Simulation summary

At the EAM (force field) level, WPt2 (Immm) (at 8 GPa) shows a volume of 15.5 A^3/atom.
At the DFT (r2SCAN) level, CoMnSe4Zn2 (P-42m) (under uniaxial strain of +1.5% in the [001] direction) shows a calculated E_g of 0.51 eV.
According to rVV10, Ga2Se2S (Cm) has a reciprocal of the direction-averaged inverse hole effective mass of 0.652 m_e, a highest phonon frequency at q = 0 for the cell used in the calculation of 325.5 cm⁻¹ and a mixing energy relative to Ga2S3 and Ga2Se3 in the Cmc21 structure of 11.57 meV per atom.
According to MACE-MPA-0 (machine-learned potential), In2PdPtTi2 (P-6m2) (remark: without LO-TO splitting) has a highest phonon wavenumber at q = 0 (without LO–TO splitting) of 198 cm⁻¹.
At the DD-r2SCANH level, Hf3N4 (Fd-3m) shows a calculated E_g of 1.97 eV. Measurements on Hf3N4 (I-43d) find a band gap of 1.8 eV (at an unstated temperature, by x-ray absorption and emission).
According to DFT (PBEsol), PdAu2Zn (I-4m2) (on the lattice of NiAu2Zn) (remark: without LO-TO splitting) has a highest phonon wavenumber at q = 0 (without LO–TO splitting) of 207 cm⁻¹.
According to DFT-LDA, C2NbTi (Pmm2) (in the WNbC2 lattice) has a D(E) averaged from about 0.2 eV below to about 0.2 eV above E_F of 0.827 states/eV per atom and a ⟨v_F⟩ of 2.751 10⁵ m/s.
According to HSE06+D3(BJ), HfSe4Sn (P-1) has a volume of 24.5 A^3/atom.
According to HSE06+BSE, CaF6He2Sn (Fm-3m) has an E_B of the lowest-lying direct exciton of 3.306 eV, a spectral position of the lowest-energy bright exciton of 5.869 eV and an index of refraction at 589 nm (excitons included) of 1.446.
At the DFT-LDA level, GePbSi2Sn4 (Cm) shows a volume of 28.1 A^3/atom.
According to hybrid DFT (HSE06), AgCr4NiS8 (F-43m) (remark: doubtful) has a highest spin magnetic moment among all atomic sites of 2.985 μ_B.
According to r2SCAN+SOC, AuCu4In (P3m1) has an E_f of 0.17 eV atom⁻¹.